Computed values

HSE06 hybrid DFT gives Mg₅SbZn₃S₉ (space group P1, No. 1) (distant dopant pair) a calculated widest gap near the Fermi level of 1.365 eV and a calculated gap between filled and empty levels of 1.365 eV. optB86b-vdW gives the point defect As_Te (site 1 of 3) in ordered GaTe₀.₃₇₅Se₀.₆₂₅ (space group Pm, No. 6) (site fraction 1/6) a calculated widest gap near the Fermi level of 0.426 eV and a calculated gap between filled and empty levels of 0.000 eV. DD-r²SCANH predicts that YSc₂In₃N₆ (space group Pmmm, No. 47) has a calculated widest gap near the Fermi level of 1.251 eV and a calculated gap between filled and empty levels of 1.251 eV. DFT (PBEsol) predicts that Al substituting for V in SrVSi2O7 (space group P21/m) (1 in 4) (remark: doubtful: it relaxed to a cell whose proportions differ from the given one's by over 8%) has a calculated widest gap near the Fermi level of 1.226 eV and a calculated gap between filled and empty levels of 0.000 eV. DFT (PBEsol) gives a neutral O vacancy in BaCdOSe (space group P63mc) (32-atom cell) a calculated widest gap near the Fermi level of 0.768 eV and a calculated gap between filled and empty levels of 0.768 eV. r²SCAN+D3(BJ) gives Zn substituting for Ca in CaTeO4 (space group Pbcn) (1 in 8) a calculated widest gap near the Fermi level of 2.949 eV and a calculated gap between filled and empty levels of 2.949 eV. MS1 gives the point defect Cr_Ga (site 1 of 2) in 2H ε-gallium selenide (site fraction 1/16) (remark: doubtful: the moment doesn't fit the electron count, so bands are partly filled on this k-mesh) a calculated widest gap near the Fermi level of 0.429 eV and a calculated gap between filled and empty levels of 0.000 eV. When undoped GaSe (P-6m2) is measured, the band gap is 2.0 eV (300 K). mBJ gives Sn substituting for In (next to 1 As and 3 Sb) in In2Al4AsSb5 (space group P1) (1 in 4) a calculated widest gap near the Fermi level of 0.623 eV and a calculated gap between filled and empty levels of 0.000 eV. HSE06 hybrid DFT predicts that the neutral point defect V_Ca in CaSc₄NiO₈ (space group R3m, No. 160) (56-atom supercell) has a calculated widest gap near the Fermi level of 1.825 eV, a net spin moment of the cell of 6 μB and a largest spin moment on one atom of 1.727 μB. B3LYP gives ordered W₀.₅Mo₀.₅O₂ (space group P6̄m2, No. 187) (+2% biaxial strain in the (0001) plane) a calculated widest gap near the Fermi level of 0.943 eV and a calculated gap between filled and empty levels of 0.943 eV. HSE06 hybrid DFT gives the neutral point defect Arᵢ in LiAgCl₂ (space group P4̄m2, No. 115) (32-atom supercell) a calculated widest gap near the Fermi level of 3.933 eV and a calculated gap between filled and empty levels of 3.933 eV. r²SCAN+D3(BJ)-ATM predicts that the neutral point defect V_N in K₂TiWN₄ (space group I4̄, No. 82) (40-atom supercell) has a calculated widest gap near the Fermi level of 1.832 eV and a calculated gap between filled and empty levels of 0.121 eV. DFT (PBEsol) predicts that the point defect S_O in LiLa₂FeO₆ (space group R3̄, No. 148) (16.7% S-doped) (remark: not the ground state) has a calculated widest gap near the Fermi level of 0.366 eV and a calculated gap between filled and empty levels of 0.366 eV. GW (G0W0 from HSE06) gives GaAl₅P₅As (space group Pm, No. 6) a calculated widest gap near the Fermi level of 2.350 eV and a calculated gap between filled and empty levels of 2.350 eV. r2SCAN meta-GGA predicts that ordered Mg₀.₅Zn₀.₅Se₀.₅Te₀.₅ (space group R3m, No. 160) has a calculated widest gap near the Fermi level of 1.032 eV and a calculated gap between filled and empty levels of 1.032 eV. HISS gives Bi substituting for V (9-fold site) in SrV3O7 (space group Pmmn) (1 in 12) a calculated widest gap near the Fermi level of 2.557 eV, a calculated gap between filled and empty levels of 1.244 eV, a net spin moment of the cell of 10 μB and a largest spin moment on one atom of 0.794 μB. HSE06 hybrid DFT predicts that vanadium pentoxide (space group P1̄, No. 2) has a calculated widest gap near the Fermi level of 3.232 eV and a calculated gap between filled and empty levels of 3.232 eV. Experiment gives V2O5 (Pmmn) a band gap of 2.2 eV (indirect). HSE06 hybrid DFT predicts that the point defect Cu_Ni in Rb₂CaNiF₆ (space group Fm3̄m, No. 225) (site fraction 1/4) (remark: doubtful) has a calculated widest gap near the Fermi level of 4.114 eV. HSE06 hybrid DFT gives the neutral point defect Se_S (site 1 of 3) in Ge₇S₃Se₄ (space group Cm, No. 8) (42-atom supercell) a calculated widest gap near the Fermi level of 0.409 eV and a calculated gap between filled and empty levels of 0.409 eV. sX-LDA predicts that BaTa2As2O11 (space group R-3m) has a calculated widest gap near the Fermi level of 4.012 eV and a calculated gap between filled and empty levels of 4.012 eV. SOGGA11 predicts that the point defect W_In in delafossite copper indium oxide (site fraction 1/7) (remark: doubtful: the moment doesn't fit the electron count, so bands are partly filled on this k-mesh) has a calculated widest gap near the Fermi level of 0.614 eV and a calculated gap between filled and empty levels of 0.000 eV. r2SCAN meta-GGA predicts that Be2CdHgTe4 (space group I-4) has a calculated widest gap near the Fermi level of 1.553 eV and a calculated gap between filled and empty levels of 1.553 eV. optB88-vdW+U predicts that the point defect Mo_Pb in B1 lead telluride (site fraction 1/16) (remark: doubtful: the moment doesn't fit the electron count, so bands are partly filled on this k-mesh) has a calculated widest gap near the Fermi level of 0.206 eV and a calculated gap between filled and empty levels of 0.000 eV. In experiments on undoped PbTe (Fm-3m), the band gap is 0.32 eV (direct). DD-r²SCANH gives the point defect Cs_Rb in RbMg₄Bi₃ (space group P4/mmm, No. 123) (site fraction 1/4) a calculated widest gap near the Fermi level of 1.212 eV and a calculated gap between filled and empty levels of 1.212 eV.